Simulation summary

r2SCAN run on MoAu5 [P2/m, no. 10] finished: cell volume per atom = 18 A^3/atom
r2SCAN run on ordered Cd0.8Zn0.2S0.2Te0.8 [R3m, no. 160], -0.5% biaxial strain in the (11-20) plane finished: cell volume per atom = 32 A^3/atom
PET-OMAD-S (machine-learned potential) run on MoPd3 [P6_3/mmc, no. 194] finished: cell volume per atom = 15 A^3/atom
PBEsol run on LiAgRuH6 [P-6m2, no. 187] finished: average DOS within approximately ±0.2 eV of the Fermi level = 0.319 states/eV per atom
TASK run on HfTa2O4 [I4_1/amd, no. 141] (remark: doubtful) finished: average DOS within approximately ±0.4 eV of the Fermi level = 0.272 states/eV per atom
r2SCAN run on half-Heusler TiPdSn finished: Poisson's ratio from the Hill-averaged bulk and shear moduli = 0.322, longitudinal acoustic velocity (polycrystalline average) = 5.127 km s⁻¹, polycrystalline transverse sound velocity = 2.629 km s⁻¹, Θ_D (elastic) = 325.0 K
PBEsol run on AuSbS2 [P-1, no. 2] finished: CBM effective mass = 0.36 m_e
PET-OMAD-S (machine-learned potential) run on strontium tungstate [P2/c, no. 13] finished: shear modulus (VRH average) = 39.20 GPa, VRH Young's modulus = 101.8 GPa, total energy with respect to the I41/a structure = 37.95 meV atom⁻¹, Poisson's ratio from the Hill-averaged bulk and shear moduli = 0.298, longitudinal acoustic velocity (polycrystalline average) = 4.499 km s⁻¹, polycrystalline transverse sound velocity = 2.411 km s⁻¹
PBEsol run on V3NbC2N2 [Pmm2, no. 25] (remark: without LO-TO splitting) finished: ω_max(Γ) = 627 cm^-1
r2SCAN+rVV10 run on RhCu2 [I4/mmm, no. 139] finished: calculated E_g = 0.0 eV
LDA run on RuPdAlGa [Pmmm, no. 47], on the lattice of RuPdZnGa finished: average DOS within approximately ±0.2 eV of the Fermi level = 0.312 states/eV per atom, avg. Fermi velocity v_F = 5.312 10⁵ m/s
PBEsol run on L21 TiFe2Ge finished: enthalpy of formation = -0.6 eV atom⁻¹
B3LYP run on wolframite-type GaTaO4 [P2/c] finished: calculated direct band gap = 5.587 eV
HSE06+BSE run on BaMgC2O6 [R-3, no. 148] finished: E_b (lowest direct exciton) = 2.652 eV, RI at 589 nm (incl. excitons) = 1.695 [lab value: BaMgC2O6 (norsethite, R32): refractive index 1.694 (at 589 nm, in the basal plane)]
HSE06 run on ordered PbSe0.5Te0.5 [R-3m, no. 166] finished: calculated E_g = 0.9 eV [lab value: PbSe0.5Te0.5 (alloy, Fm-3m): band gap 0.3 eV (300 K, optical gap)]
r2SCAN run on Hf3Fe2Ni [P4/mmm, no. 123], +2% uniaxial strain along [100] finished: length of lattice vector c = 9.480 angstrom, calculated density = 12.56 g/cm³, average nearest-neighbor distance = 2.719 angstrom, shortest Fe–neighbor distance in the first coordination shell = 2.715 angstrom, largest Fe–ligand distance in the first coordination shell = 2.719 angstrom, average transverse strain = -0.539 %